Simulation summary

Within MACE-MPA-0 (machine-learned potential), Cu2MnGa in Fm-3m, No. 225 (remark: without LO-TO splitting) is found to have a highest Γ-point phonon frequency of 198 1/cm.

Within DFT (r2SCAN), Ti3GaN2 in P63/mmc (at 10 GPa) is found to have a cell volume per atom of 11.2 Å3/atom.

GeSi3C3Sn in P3m1 (-3% uniaxial strain along [0001], other dimensions held) was studied in DFT (r2SCAN), where its avg. NN distance rNN equals 1.969 Å, its distance from tin to the closest atom in its first coordination shell equals 2.098 Å and its longest center-to-vertex distance in the Sn coordination polyhedron equals 2.170 Å.

Within PET-OMat-S (machine-learned potential), Pt5IrGe3 in Amm2 is found to have a bulk elastic modulus of 172 GPa.

Within DFT (r2SCAN), Ta7W in R-3m, No. 166 is found to have an electronic density of states near the Fermi level (within about 0.2 eV) of 1.124 states/eV per atom.

powellite (CaMoO4) (sheared by +4.5% between the [110] and [001] axes) was studied in hybrid DFT (HSE06) (remark: doubtful), where its hole effective mass (harmonic mean over directions) equals 2.145 m₀.

CeYAu4In2 in P4/mmm, No. 123 was studied in MACE-MPA-0 (machine-learned potential), where its formation energy equals -0.67 eV per atom.

FePdCu2 in I-4m2, No. 119 (120° magnetic spiral) was studied in DFT (r2SCAN), where its electronic density of states near the Fermi level (within about 0.4 eV) equals 0.623 states/eV per atom, its maximum atom-resolved spin moment equals 3.314 μB and its energy referenced to the calculation started from parallel spins equals 67.91 meV per Fe atom.

Within r2SCAN-L, SrRh6Sn3P in P-6m2, No. 187 (remark: doubtful: it includes the strain energy of another functional's geometry) is found to have a formation energy of -0.56 eV per atom.

Within DFT (LDA), TiNbTe in P4/nmm, No. 129 is found to have an electronic density of states near the Fermi level (within about 0.2 eV) of 0.838 states/eV per atom.

InGaO3 in P61, No. 169 (-3% axial strain in the [0001] direction) was studied in PET-MAD-S 1.6 (machine-learned potential), where its cell volume per atom equals 15.6 Å3/atom. As measured, unstrained InGaO3 (P63/mmc) has a volume of 11.42 Å³/atom (diffraction).

Within r2SCAN+D3(BJ), C4H5BrN2O in P-1 (at 2 GPa) is found to have a lowest ω_opt(Γ) (< 0 if imaginary) of 43.91 1/cm.

Within DFT (PBEsol), Zr6CuSn in Pm-3, No. 200 (remark: without LO-TO splitting) is found to have a highest Γ-point phonon frequency of 253 1/cm.

cubic CaRuO3 was studied in HSE12s, where its cell volume per atom equals 11.4 Å3/atom. As measured, CaRuO3 (Pnma) has a volume of 11.29 Å³/atom (diffraction).

Ca2SiSe4 in P21/m, No. 11 was studied in revTPSS, where its theoretical band gap Eg equals 2.08 eV.

TiAu6Pb in C2/m, No. 12 was studied in optB88-vdW, where its electronic density of states near the Fermi level (within about 0.2 eV) equals 0.460 states/eV per atom.

C8H20Cu2I2N4S4 in P-1, No. 2 (-0.75% (010) biaxial strain) was studied in HSE06+D3, where its a-axis length equals 7.372 Å, its b lattice parameter equals 8.117 Å, its c-axis lattice parameter equals 9.305 Å, its D_calc equals 2.291 g cm⁻³, its avg. NN distance rNN equals 1.284 Å and its distance from nitrogen to the closest atom in its first coordination shell equals 1.008 Å. Experimentally, C8H20Cu2I2N4S4 (P-1) has a = 7.429, b = 8.076, c = 9.614 Å (single crystal, 296 K, single-crystal X-ray diffraction, on the paper's own axes).

C26H12Br4FeO2S12 in C2/c, No. 15 (+1% (001) biaxial strain) was studied in rVV10, where its theoretical band gap Eg equals 0.00 eV.

K2CaTiSe4 in P-1, No. 2 (P-1-ordered) was studied in DFT (PBEsol), where its formation energy equals -1.38 eV per atom.

Within DFT (r2SCAN), FeCo2Rh in I4/mmm, No. 139 is found to have a total magnetic moment per atom of 1.92 μB/atom.

Within r2SCAN+SOC, CaRhFeP2 in I-4m2, No. 119 is found to have an electronic density of states near the Fermi level (within about 0.2 eV) of 0.385 states/eV per atom.

Within DFT (PBEsol), ScIn2SiS2 in C2/c, No. 15 (at 1 GPa) is found to have an electronic density of states near the Fermi level (within about 0.4 eV) of 0.284 states/eV per atom.

Ba3ZnS4 in R-3c was studied in DFT (r2SCAN), where its cell volume per atom equals 29.3 Å3/atom.

Within DFT (r2SCAN), HfSnO4 in C2/m, No. 12 is found to have an average Sn-site bond length (first coordination sphere) of 1.942 Å.